DFT results

[HSE] trigonal PtS3Se5V3 (P3m1, trigonal), in the unit cell of Sn3PtS3Se5: net moment = 0.29 μB per atom
[GGA-PBEsol] rhombohedral C2SiW (R3m, rhombohedral): elastic constant C13 = 126.2 GPa, elastic constant C33 = 461.0 GPa, elastic constant C44 = 80.18 GPa, Drude plasma energy (mean over directions) = 3.593 eV, Drude plasma energy (in the basal plane) = 3.876 eV, Drude plasma energy (along c) = 2.946 eV
[WC] rhombohedral B2Ga2O7Sr (R32, rhombohedral): mean electron mass = 0.57 electron masses
[HSE] rhombohedral BaTiO3 (R3m), +1.6% biaxial strain in the (11-20) plane, other dimensions held: computed smallest direct gap = 4.598 eV [measured: unstrained BaTiO3 (tetragonal, P4mm): smallest direct gap 3.05 eV (single crystal, 298 K, from k^2 extrapolation, optical absorption edge)]
[SevenNet-0 (machine-learned potential)] NiWO4 (P2/c), -1% biaxial strain in the (001) plane (remark: not the ground state): volume = 11.1 Å³ per atom [measured: unstrained NiWO4 (P2/c): volume 10.65 Å³/atom (diffraction)]
[HSE] BaPdO3 (P63mc), -1.2% uniaxial strain along [11-20]: computed smallest direct gap = 3.526 eV
[r²SCAN] Ti2SeO (P-62m): energy of formation = -1.53 eV per atom
[GGA-PBEsol] tetragonal As2LaNiPd (I-4m2, tetragonal), (110) in-plane biaxial strain of +1.5%, no out-of-plane cell relaxation: mean distance to the nearest neighbour = 2.621 Å, shortest distance from Pd to its first shell of neighbours = 2.465 Å, longest distance from Pd to its first shell of neighbours = 2.465 Å
[r²SCAN+SOC] monoclinic S5Sn2 (C2/m, monoclinic): computed band gap = 0.99 eV
[vdW-DF3-opt2] tetragonal Ag2Al2La (I4/mmm, tetragonal), +3% [110] uniaxial strain: lowest optical phonon at the zone centre (negative if imaginary) = 45.29 cm⁻¹
[MACE-MPA-0 (machine-learned potential)] CdHg2MgTe4 (I-4): bulk modulus = 35 GPa
[PET-OMAD-S (machine-learned potential)] trigonal Cd3Hg2MgSe6 (P3m1, trigonal): lowest optical phonon at the zone centre (negative if imaginary) = 16.87 cm⁻¹
[HSE] tetragonal CuTi2W (P4/mmm, tetragonal), in the unit cell of Ti2WAl: computed band gap = 0.00 eV
[GGA-PBEsol] LiKSO4 (I-4) (remark: doubtful: the cell is unstable against strain in DFT): elastic constant C11 = 55.39 GPa, elastic constant C12 = 22.00 GPa, elastic constant C13 = 26.63 GPa, elastic constant C33 = 40.86 GPa, elastic constant C44 = -156.2 GPa
[r²SCAN] In2AlPSb2 (P3m1): volume = 29.9 Å³ per atom
[HSE12s] trigonal Mo4Nb2W3 (P-3m1, trigonal): density of states within about 0.2 eV of the Fermi level = 0.319 states/eV per atom